Simulation summary

Formula & Symmetry & System & Functional & Remark & Result & measured \\
\hline
Mg$_4$Se$_5$Zn & I$\bar{4}$m2 & - & WC & - & G$_{VRH}$ 16.92 GPa; Young's modulus (Voigt–Reuss–Hill average) 45.89 GPa; stiffness matrix element C11 81.75 GPa; stiffness matrix element C12 30.62 GPa; stiffness matrix element C13 46.34 GPa & - \\
Bi$_4$HgPb$_2$Zn & I$\bar{4}$ & - & SevenNet-l3i5 (machine-learned potential) & doubtful: it relaxed to a cell whose proportions differ from the given one's by over 8% & ΔH$_f$ 0.13 eV/atom & - \\
Ga2TeSe & R3m & +3% biaxial strain in the (0001) plane, other dimensions held & HSE03 & - & calculated E$_g$ 0.83 eV & GaTe0.5Se0.5 (alloy, monoclinic, C2/m): band gap = 1.8 eV (nanostructure, photoluminescence) \\
In$_2$STe$_2$ & I4$_1$md & - & GGA-PBEsol & doubtful & static dielectric constant κ 9.5 & - \\